CaCoOSe [Cmcm] / GGA-PBEsol / mean atomic volume: 15.5 Å³/atom
ordered In$_{0.75}$Ga$_{0.25}$Te$_{0.5}$Se$_{0.5}$ [F222], +0.5% biaxial strain in the (100) plane / GGA-PBE / mean atomic volume: 30.4 Å³/atom
PbHgSeTe [R3m] / MACE-MPA-0 (machine-learned potential) / mean atomic volume: 31.1 Å³/atom
Ti$_2$NbVSi$_4$ [Pmm2] / PET-OMat-S (machine-learned potential) / mean atomic volume: 14.8 Å³/atom
Ba2SrZr3O9 [P4/mmm] / rigid-ion Morse (force field) / mean atomic volume: 14.6 Å³/atom
Cu$_4$BiAs$_3$S$_4$ [Pm], +1.6% biaxial strain in the (001) plane / SevenNet-l3i5 (machine-learned potential) / mean atomic volume: 21.2 Å³/atom
Hf2ZrNbO8 [P2] / GGA-PBE / mean atomic volume: 14.1 Å³/atom
ε-Cu$_3$Sn [Pmmn] / GGA-PBE / mean atomic volume: 14.7 Å³/atom [expt.: volume = 14.05 Å³/atom (diffraction)]
ordered Ba$_{0.5}$Sr$_{0.5}$ZrO$_3$ [Amm2] / GGA-PBEsol / mean atomic volume: 14.4 Å³/atom
Fe$_2$CoNi$_2$ [I4mm], -2.4% uniaxial strain along [001] / GGA-PBEsol / mean atomic volume: 10.6 Å³/atom
Na$_2$Zr$_3$Cl$_8$ [R3m] / PET-MAD-S 1.6 (machine-learned potential) / mean atomic volume: 23.9 Å³/atom
zinc-blende GaN [F-43m], +2.4% biaxial strain in the (001) plane / MACE-MPA-0 (machine-learned potential) / mean atomic volume: 11.9 Å³/atom [expt.: unstrained GaN (P63mc): volume = 11.52 Å³/atom (diffraction)]
W$_3$GeSi$_5$ [Cm] / r²SCAN / mean atomic volume: 13.7 Å³/atom
SnSi5C6 [Cm] / GFN1-xTB (tight binding) / mean atomic volume: 11.6 Å³/atom
B$_4$SbAs$_3$ [P-43m] / PBE+D3 / mean atomic volume: 14.9 Å³/atom
SrAg$_2$Hg [Cmcm] / CHGNet 0.3.0 (machine-learned potential) / mean atomic volume: 25.2 Å³/atom
Mg$_2$TiSiO$_6$ [R3], -1.6% biaxial strain in the (10-10) plane / PET-MAD-S 1.6 (machine-learned potential) / mean atomic volume: 9.2 Å³/atom
Au2Cl3 [R-3c] / LDA / mean atomic volume: 21.4 Å³/atom
Al$_6$Se$_7$ [P2$_1$/m] / PET-OMat-S (machine-learned potential) / mean atomic volume: 21.7 Å³/atom
4H-C / MEAM (force field) / mean atomic volume: 5.6 Å³/atom [expt.: C (Fd-3m): volume = 5.67 Å³/atom (323 K, diffraction)]
Mn2Co2N [Cmmm] / MACE-MPA-0 (machine-learned potential) / mean atomic volume: 10.5 Å³/atom
PbTiS3 [Pm-3m], at 1.5 GPa / r²SCAN / mean atomic volume: 21.2 Å³/atom
Ca6PSbCl6 [P4/mmm] / GGA-PBE / mean atomic volume: 28.6 Å³/atom
rock-salt GeSe [Fm-3m] / SevenNet-0 (machine-learned potential) / mean atomic volume: 23.2 Å³/atom [expt.: GeSe (Pnma): volume = 22.57 Å³/atom (diffraction)]
Ge5Se4Te [C2/m], at 2 GPa / LAK / mean atomic volume: 24.2 Å³/atom
SrCaAsI [Pmm2] / r²SCAN / mean atomic volume: 44.7 Å³/atom
Ga$_3$Al$_3$N$_3$As$_2$P [P31m], -1.2% biaxial strain in the (0001) plane / r²SCAN / mean atomic volume: 15.9 Å³/atom
CuGaSn$_2$O$_6$ [R3] / GGA-PBE / mean atomic volume: 11.9 Å³/atom
β-MnO$_2$ [P4$_2$/mnm] / SevenNet-l3i5 (machine-learned potential) (remark: not the ground state) / mean atomic volume: 9.7 Å³/atom [expt.: volume = 9.24 Å³/atom (diffraction)]
rhombohedral perovskite KNbO$_3$, +1% biaxial strain in the (0001) plane / LDA / mean atomic volume: 12.6 Å³/atom [expt.: unstrained KNbO3 (P4mm): volume = 12.98 Å³/atom (diffraction)]
ordered Nb$_{0.75}$Ta$_{0.25}$O$_2$ [C222], -1% biaxial strain in the (100) plane / GGA-PBEsol / mean atomic volume: 11.6 Å³/atom
ordered LiCl$_{0.5}$I$_{0.5}$ [R-3m], -2.4% biaxial strain in the (10-10) plane / PET-MAD-S 1.6 (machine-learned potential) / mean atomic volume: 21.3 Å³/atom